DFT results

formula; symmetry; case; functional; remark; highest phonon wavenumber at q = 0 (without LO–TO splitting) [cm-1]; expt.
WMoS4; -; two-dimensional (2D) nanosheet, +0.8% uniaxial strain along a shortest lattice vector; GFN1-xTB (tight binding); without LO-TO splitting; 431; -
cubic barium metatitanate; -; -; DFT (PBE); without LO-TO splitting; 452; BaTiO3 (P4mm): highest zone-centre phonon = 515 cm⁻¹ (single crystal, Raman)
BaSrFeBiSe6; F-43m, #216; -; MACE-MPA-0 (machine-learned potential); without LO-TO splitting; 166; -
Ti2GeO6; C2; -; MACE-MPA-0 (machine-learned potential); without LO-TO splitting; 882; -
anti-CdI2-type ditantalum carbide; -; +2% biaxial strain in the (0001) plane, other dimensions held; SevenNet-0 (machine-learned potential); without LO-TO splitting; 538; -
Hf2TiCN2; P-3m1, #164; -; SevenNet-0 (machine-learned potential); without LO-TO splitting; 601; -
wurtzite CdS; P63mc; -0.8% biaxial strain in the (0001) plane; Stillinger-Weber (force field); without LO-TO splitting; 387; CdS (F-43m): highest zone-centre phonon = 246 cm⁻¹ (film, 4.1 nm, 100 K, in situ resonant Raman)
In2CS; P3m1, #156; +2% biaxial strain in the (0001) plane; DFT (PBEsol); without LO-TO splitting; 525; -
AgCoAl2; R3m, #160; -; EAM (force field); without LO-TO splitting; 295; -
GeSiO3; Amm2; -; DFT (PBE); without LO-TO splitting; 891; -
SiTi; Fm-3m; -; r2SCAN meta-GGA; without LO-TO splitting; 399; -
InGaAlSb3; P3m1, #156; -; DFT (PBE); without LO-TO splitting; 304; -
KInSe2; P-4m2, #115; -; WC; without LO-TO splitting; 218; -
HfZrC2; P4/mmm; -3.6% uniaxial strain along [001], other dimensions held; DFT (PBEsol); without LO-TO splitting; 637; -
hexagonal diamond elemental silicon; -; -; Tersoff (force field); without LO-TO splitting; 536; highest zone-centre phonon = 516 cm⁻¹ (4-layer polytype, powder, Raman at room temperature)
Ga4PN3; P-43m, #215; -; PBE+D3(BJ); without LO-TO splitting; 554; -
RuSi2; Fm-3m, #225; on the lattice of CoSi2; DFT (PBEsol); without LO-TO splitting; 397; -
AlPO4 (aluminium orthophosphate); I-4, #82; +1.2% uniaxial strain along [110]; AM05; without LO-TO splitting; 1058; -
NbAs (niobium monoarsenide); I4_1md, #109; +2% biaxial strain in the (001) plane, other dimensions held; DFT (PBEsol); without LO-TO splitting; 251; unstrained NbAs (body-centred tetragonal, non-centrosymmetric (C4v), I41md): highest zone-centre phonon = 275 cm⁻¹ (single crystal, 300 K, Raman spectroscopy)
Nb3TiO8; C222, #21; -; SevenNet-0 (machine-learned potential); "doubtful: it relaxed to a cell whose proportions differ from the given one's by over 8%; without LO-TO splitting"; 605; -
InAlP2; P-4m2; +1% uniaxial strain along [110]; DFT (PBE); without LO-TO splitting; 399; -
beta-Ti3Au; Pm-3n; +1.6% biaxial strain in the (001) plane; vdW-DF-C09; without LO-TO splitting; 314; -
MgZnO2; P3m1, #156; at 16 GPa; DFT (PBEsol); without LO-TO splitting; 592; -
Ga2PAs; P3m1, #156; -; CHGNet 0.3.0 (machine-learned potential); without LO-TO splitting; 259; -
Sc2O3 (scandium sesquioxide); R-3c, #167; on the lattice of In2O3; DFT (PBEsol); without LO-TO splitting; 554; unstrained Sc2O3 (Ia-3): highest zone-centre phonon = 669 cm⁻¹ (powder, Raman)
GeHfO4; Cmmm, #65; -; DFT (PBEsol); without LO-TO splitting; 800; -
L12 Fe3Pd; -; -; r2SCAN meta-GGA; without LO-TO splitting; 278; -
Sr2TiSnO6; P4/mmm, #123; -; rigid-ion Morse (force field); without LO-TO splitting; 790; -
Ga2AlPAs2; Imm2; -; GFN1-xTB (tight binding); without LO-TO splitting; 379; -
InAlPSb; Pmm2, #25; +1.2% uniaxial strain along [001]; PBEsol+D3(BJ); without LO-TO splitting; 393; -
W4BSe; I-4m2, #119; -; PET-MAD-S 1.6 (machine-learned potential); without LO-TO splitting; 523; -
ZnGeH6; Imma, #74; -; PET-OMat-S (machine-learned potential); without LO-TO splitting; 1592; -